Simulation summary

According to GFN1-xTB (tight binding), Nb2MoWSe8 [Pm, #6] (-2% biaxial strain in the (001) plane) (remark: doubtful: it relaxed to a cell whose proportions differ from the given one's by over 8%) has a computed bandgap energy of 0.0 eV.
At the v2-sregTM level, cubic pyrochlore Ca2Ta2O7 (+1.6% uniaxial strain along [111], other dimensions held) shows a computed bandgap energy of 2.6 eV.
According to HSE06 hybrid DFT, Y2MnZrS6 [R3, #146] (-0.8% biaxial strain in the (10-10) plane) has a computed bandgap energy of 2.6 eV.
At the HISS level, Sn4SSe2Te [P4/mmm] (on the lattice of Ge4SSe2Te) shows a computed bandgap energy of 0.0 eV.
At the HSE06 hybrid DFT level, PbSnZnSe3 [I4mm, #107] (at 1 GPa) shows a computed bandgap energy of 0.0 eV.
At the B3PW91 level, In4Te2SeS [R3m, #160] (+2.25% biaxial strain in the (0001) plane) shows a computed bandgap energy of 0.8 eV.
At the HSEsol level, epsilon-FeSi [P2_13, #198] (-3% biaxial strain in the (110) plane) shows a computed bandgap energy of 1.4 eV. Experiment gives unstrained FeSi (cubic, P213) a band gap of 0.06 eV (single crystal, electrical resistivity).
At the TPSS level, Rb2PbTe2 [Ibam, #72] (-0.75% biaxial strain in the (001) plane) shows a computed bandgap energy of 1.6 eV.
At the HSE06 hybrid DFT level, In7Te10 [R32, #155] (at 4.5 GPa) shows a computed bandgap energy of 1.6 eV.
At the r2SCAN meta-GGA level, LaAl4ScO9 [Cm, #8] shows a computed bandgap energy of 2.6 eV.
According to HSE12s, Ti8Ni3Ag [P4/mmm, #123] has a computed bandgap energy of 0.0 eV.
At the rMS-RPBEl level, LiYbCd [P-6m2, #187] (-4.5% uniaxial strain along [11-20], other dimensions held) (remark: 4f levels left out) shows a computed bandgap energy of 0.0 eV.
At the TM level, HfAl2F8 [C2/m, #12] (+1% biaxial strain in the (010) plane) shows a computed bandgap energy of 2.8 eV.
According to PBEsol+DMFT, Co2PdGeSi2 [P4/mmm, #123] (at 6 GPa) has a computed bandgap energy of 0.0 eV.
At the LAK level, Ti3Si2GeN8 [Cm, #8] (at 10 GPa) shows a computed bandgap energy of 1.6 eV.
According to GGA-PBEsol, Fe2PtNi9 [Cmmm, #65] (+3% uniaxial strain along [001], other dimensions held) has a computed bandgap energy of 0.0 eV.
At the HSE06 hybrid DFT level, AuCu2Li [I-4m2, #119] (+1.6% biaxial strain in the (110) plane) shows a computed bandgap energy of 0.0 eV.
According to HSE06 hybrid DFT, marcasite FeS2 [Pnnm, #58] has a computed bandgap energy of 2.3 eV.
At the HSE06+D3 level, C7H8Cl2O4 [C2, #5] (at 4 GPa) shows a computed bandgap energy of 5.2 eV.
According to vdW-DF2, HgTe [P6_3/mmc, #194] (at 0.5 GPa) has a computed bandgap energy of 0.0 eV. When HgTe (phase not stated) at ambient pressure is measured, the band gap is 0.0 eV (zero-gap material).
According to revM11, Cs2NaSbO4 [I-4] (at 1.5 GPa) has a computed bandgap energy of 9.9 eV.
At the LDA (VWN) level, In2Se3 [R-3m, #166] (on the lattice of In2S3) shows a computed bandgap energy of 0.0 eV. Experiment gives unstrained In2Se3 (α) a band gap of 1.2 eV.
At the WC level, BaMnNiP2 [I-4m2] shows a computed bandgap energy of 0.0 eV.
At the GGA-PBEsol level, MgZn5Se2Te4 [P3m1, #156] (+0.75% uniaxial strain along [1-100]) shows a computed bandgap energy of 0.7 eV.